As measured, Cu2SiS3 (Cc) has a band gap of 2.56 eV (powder). According to HSE12, monoclinic Cu2SiS3 has a computed minimum vertical band gap of 2.930 eV and a harmonic mean of the directional hole effective masses of 0.764 m_0. Experiment gives unstrained SnZnO3 (R3c) a band gap of 3.4 eV. At the PBE0 level, LN-type SnZnO3 (+0.75% biaxial strain in the (11-20) plane) shows a computed minimum vertical band gap of 3.752 eV. In the lab, Ca3GeO (Imma) shows an optical gap of 0.8 eV (from a Tauc plot for a direct gap, at room temperature, by diffuse reflectance, on a pressed powder). At the B3LYP level, cubic antiperovskite Ca3GeO [Pm-3m] (at 2 GPa) shows a computed minimum vertical band gap of 0.975 eV and a median energy of optical transitions of 3.571 eV. At the HSE level, ordered ZnAs0.75P1.25 [P1, No. 1] (on the lattice of Cd4As3P5) shows a computed minimum vertical band gap of 2.003 eV. At the HSE06+D3 level, LaZnGeI [R-3m] (+2.4% biaxial strain in the (0001) plane) shows a computed minimum vertical band gap of 1.234 eV, a ΔE vs. the undeformed cell of 10.02 meV/atom and a mean in-plane normal stress in the tension-positive convention of 2.227 GPa. At the DFT-LDA level, ZnMg4SeTe4 [Cm, No. 8] shows a computed minimum vertical band gap of 1.915 eV. At the N12-SX level, AlGaPSb [Pmc21, No. 26] shows a computed minimum vertical band gap of 0.998 eV. At the HSE level, LuNaTe2 [R-3m, No. 166] shows a computed minimum vertical band gap of 3.251 eV. At the HSE06@PBE level, Ga2In2GeO8 [C2/m, No. 12] (-1% biaxial strain in the (001) plane) shows a computed minimum vertical band gap of 3.405 eV. At the HSE level, HgZn5S6 [P1, No. 1] (on the lattice of Zn5HgSe6) shows a computed minimum vertical band gap of 2.281 eV and a median energy of optical transitions of 7.008 eV. According to GGA-PBEsol, Pb2SnZnS4 [Pm] (at 2 GPa) has a computed minimum vertical band gap of 1.240 eV. At the CAM-B3LYP level, ZnCuAgSiTe4 [I-4, No. 82] shows a computed minimum vertical band gap of 3.357 eV. At the GGA-PBEsol level, CaAg2SiS4 [Pmn21, No. 31] (-1.5% biaxial strain in the (001) plane) shows a computed minimum vertical band gap of 2.053 eV. According to r2SCANh, GaBa3O4F [I4/mcm, No. 140] has a computed minimum vertical band gap of 5.640 eV. According to r2SCAN+D4, KCuS [Cmcm] has a computed minimum vertical band gap of 0.858 eV. At the SCAN0 level, C2H8ClN5O [P-1, No. 2] (-3% uniaxial strain along [001]) shows a computed minimum vertical band gap of 6.912 eV. According to GGA-PBEsol, Ag2InF5 [Cmcm] (+0.5% biaxial strain in the (010) plane) has a computed minimum vertical band gap of 1.080 eV. According to DFT-LDA, Sc2InGa2N5 [R3m] (at 6 GPa) has a computed minimum vertical band gap of 1.149 eV. According to rVV10, tetragonal pentaerythritol (C5H12O4) (at 4 GPa) has a computed minimum vertical band gap of 5.205 eV. According to DD-r2SCANH, GaIn2Sc2N5 [R3m, No. 160] has a computed minimum vertical band gap of 2.555 eV. At the HSE level, AlIn2P2As [Cm, No. 8] (on the lattice of In2GaP2As) shows a computed minimum vertical band gap of 1.685 eV. According to TASK, Ag2Mg2Sr3Sb4 [P-3m1, No. 164] (on the lattice of Sr3Mg2Ag2As4) has a computed minimum vertical band gap of 1.476 eV. At the HSE level, CoHfLiGe [F-43m, No. 216] shows a computed minimum vertical band gap of 2.471 eV, a harmonic mean of the directional hole effective masses of 0.977 m_0, a Hill-averaged shear modulus G_H of 96.82 GPa, a VRH Young's modulus of 240.7 GPa, a single-crystal elastic constant C11 of 257.9 GPa and a single-crystal elastic constant C12 of 105.3 GPa. According to HSE06+D3, C4H6Cl10Ge4 [P-1] (+0.5% uniaxial strain along [010]) has a computed minimum vertical band gap of 5.397 eV, a ΔE vs. the undeformed cell of -0.006 meV/atom and a σ_uniaxial (tensile > 0) of -0.005 GPa.